Simulation summary

PBEsol gives ZrO2 [P42/nmc] (+3.6% biaxial strain in the (001) plane) a cell volume per atom of 12 A^3/atom. Experiment gives unstrained ZrO2 (P42/nmc) a volume of 11.13 Å³/atom (diffraction). MACE-MPA-0 (machine-learned potential) gives Zn2SeS [P3m1] (ordered, space group P3m1, 38% unlike pairs) a cell volume per atom of 22 A^3/atom. MACE-MPA-0+D3(BJ) (machine-learned potential) predicts that BaSrZr2O6 [P4/mmm] has a cell volume per atom of 15 A^3/atom. LDA gives Ta2O5 [Cmmm] (-3.6% (001) biaxial strain) a cell volume per atom of 13 A^3/atom. In the lab, unstrained Ta2O5 (Pmmm) shows a volume of 12.73 Å³/atom (diffraction). PET-OMat-S (machine-learned potential) predicts that Cu2Cd [P63/mmc] (ε_[11-20] = +2%, uniaxial) has a cell volume per atom of 15 A^3/atom. rev-vdW-DF2 predicts that Mo3ReS8 [Pmm2] (+0.8% biaxial strain in the (010) plane) has a cell volume per atom of 18 A^3/atom. PBE gives thortveitite-type Cd2As2O7 a cell volume per atom of 14 A^3/atom. In experiments on it, the volume is 13.55 Å³/atom (293 K, diffraction). PBEsol predicts that Pb2ZrTiO6 [Pmm2] (ε_[010] = -3%, uniaxial) has a cell volume per atom of 14 A^3/atom. PBE+D3(BJ) gives Y2Bi2Se3Te3 [Cm] (-3% biaxial strain in the (100) plane) a cell volume per atom of 29 A^3/atom. rigid-ion Morse (force field) predicts that SnO2 [R32] has a cell volume per atom of 29 A^3/atom. In experiments on SnO2 (P42/mnm), the volume is 11.97 Å³/atom (diffraction). PBEsol gives CoZn13 [C2/m] a cell volume per atom of 14 A^3/atom. Measurements on it find a volume of 14.32 Å³/atom (diffraction). PBEsol gives ScAlN2 [R-3m] (at 12 GPa) a cell volume per atom of 9 A^3/atom.